DFT results

| formula | symmetry | case | method | remark | V/N [Å^3/atom] | experiment |
|---|---|---|---|---|---|---|
| ZnSe | - | -3% uniaxial strain along [001] | LDA | - | 22 | unstrained ZnSe (F-43m): volume 22.76 Å³/atom (diffraction) |
| tetragonal CaMg3Zn | I4mm | - | SevenNet-0 (machine-learned potential) | - | 26 | - |
| trigonal Ca2Al2Se5 | P-3m1 | - | SevenNet-l3i5+D3(BJ) (machine-learned potential) | - | 25 | - |
| PtRh2 | P-3m1 | - | HISS+SOC | - | 14 | - |
| trigonal Mg2HgZn5Se8 | P3m1 | - | HSE | - | 25 | - |
| tetragonal MgMnPd4Au2N2 | I4/mmm | - | HISS | not the ground state | 14 | - |
| trigonal Ga3Al3Sb5As | P3m1 | - | r²SCAN | - | 28 | - |
| monoclinic AgBrCl | P2/m | - | r2SCAN+D3(BJ) | - | 26 | - |